r2SCAN gives Rb2NaMnF6 in No. 139 a mean atomic volume of 15.0 Å³ per atom. Measurements on Rb2NaMnF6 (I4/mmm) find a volume of 15.15 Å³/atom (diffraction).
r2SCAN predicts that the (0001) Sc2Cu5Ga3 surface in No. 166 has an electron work function of 4.21 eV.